crystal; space group; system; functional; result; observed
Rh3AlC; Pm-3m; -; r2SCAN; "density 8.99 g/cm3; E_hull (compound itself excluded from the hull) 185 meV/atom; cohesive energy of the solid 5.79 eV per atom; electronic density of states at the Fermi level N(EF) 0.18 per eV per atom"; -
Nb2Pd2In; P4/mbm; -; r2SCAN; "shear modulus of elasticity 39 GPa; E 109 GPa"; -
GeAs; R3m; -; TASK; theoretical band gap Eg 0.07 eV; GeAs (monoclinic layered, C2/m): band gap = 0.8 eV (single crystal, 77 K, scanning tunnelling spectroscopy)
TiSiSe3; R-3; double counting: following, kelvin: 600; PBEsol+DMFT at 600 K, paramagnetic; "band gap of the paramagnetic state from DMFT 0.0 eV; mass enhancement m*/m from DFT+DMFT 1.6; Sommerfeld coefficient γ per formula unit from DMFT 13.4 mJ/(mol K²); largest PM-state long-lived site magnetic moment along one axis calculated with DMFT 0.5 μB; largest single-axis instantaneous local moment from dynamical mean-field theory 1.54 μB"; -
AgCuO2; Pmmm; -; PBE; "density 6.37 g/cm3; E_hull (compound itself excluded from the hull) -26 meV/atom; cohesive energy of the solid 3.44 eV per atom; electronic density of states at the Fermi level N(EF) 0.51 per eV per atom"; -
MgZn2Be2Se5; P1; -; r2SCANh; V/N 20.9 Å3/atom; -
V5O12; Imm2; -; r2SCAN; "maximum magnetic moment on an individual atom 0.75 μB; Js 0.00 T; E(lowest non-FM order) − E(FM) -35 meV per magnetic atom"; -
Co2OsPd2; P63/mmc; -; r2SCAN; net magnetization 0.00 μB/atom; -
FeCoP; P-62m; -; PBE; net magnetization 0.70 μB/atom; -
Li17Sn2Ge; R-3m; -; r2SCAN; V/N 17.9 Å3/atom; -
CsNbCl6; C2/c; -; PBE; theoretical band gap Eg 2.33 eV; -
CaO2; Pnma; -; HSE06; theoretical Eg^dir 5.13 eV; -
CaMoO3; R-3c; -; r2SCAN; "maximum magnetic moment on an individual atom 0.85 μB; Js 0.00 T; spin polarization ratio at the Fermi energy (absolute value) 0.0 %; E(lowest non-FM order) − E(FM) -159 meV per magnetic atom"; -
FeAlRh2O6; P-6m2; -; r2SCAN+U; net magnetization 0.00 μB/atom; -
NbGaAl2; I-4m2; -; r2SCAN; "density 5.76 g/cm3; cohesive energy of the solid 4.55 eV per atom; electronic density of states at the Fermi level N(EF) 0.14 per eV per atom"; -
BaVIr5P2; P4/mmm; -; r2SCAN; "density 13.12 g/cm3; cohesive energy of the solid 6.26 eV per atom; electronic density of states at the Fermi level N(EF) 0.35 per eV per atom"; -
KLa2NiO5; P21/c; -; r2SCANh; heat of formation -2.66 eV per atom; -
KOs2O6; P-31m; -; r2SCAN; "maximum magnetic moment on an individual atom 0.81 μB; Js 0.05 T; spin polarization ratio at the Fermi energy (absolute value) 21 %; E(lowest non-FM order) − E(FM) -86 meV per magnetic atom"; -
ZrTi3Be3Si3; Amm2; -; r2SCAN; V/N 13.7 Å3/atom; -
Mn2TeO6; P312; -; r2SCAN+U; density 5.47 g/cm3; Mn2TeO6 (trirutile, P42/mnm): density = 5.69 g/cm³ (powder, 293 K, pycnometry)
K5Na7O6; P1; without spin polarization; r2SCAN; V/N 17.6 Å3/atom; -
BaMgTi2O6; R3; -; r2SCAN; V/N 12.0 Å3/atom; -
ZrCo2Ge2; I4/mmm; -; r2SCAN; "shear modulus of elasticity 92 GPa; E 234 GPa"; -
VSe; P4/nmm; -; r2SCAN+rVV10; heat of formation -0.68 eV per atom; -
CaN; R-3m; -; HSE06; V/N 15.7 Å3/atom; -
MnCr2O6; P21; -; r2SCAN+U; "density 5.00 g/cm3; electronic density of states at the Fermi level N(EF) 0.094 per eV per atom"; -
Th2Bi; P4/nmm; -; r2SCAN+rVV10; heat of formation -0.42 eV per atom; -
CaB2O4; C2/c; -; PBEsol, at 300 K with vibrations; vibrationally corrected PBEsol equilibrium volume at 300 K 11.09 Å3/atom; CaB2O4 (Pccn): volume = 10.35 Å³/atom (diffraction)
KAu(IO3)4; P1; -; r2SCAN; net magnetization 0.00 μB/atom; -
Be4Cr3N7; R3; -; r2SCAN; V/N 8.9 Å3/atom; -
PaRhZn; P-6m2; -; r2SCAN; net magnetization 0.00 μB/atom; -
NiAs-type CoSb; P63/mmc; -; the RPA on formation and cohesion (on PBEsol's orbitals); RPA atomization energy per atom 3.67 eV per atom; -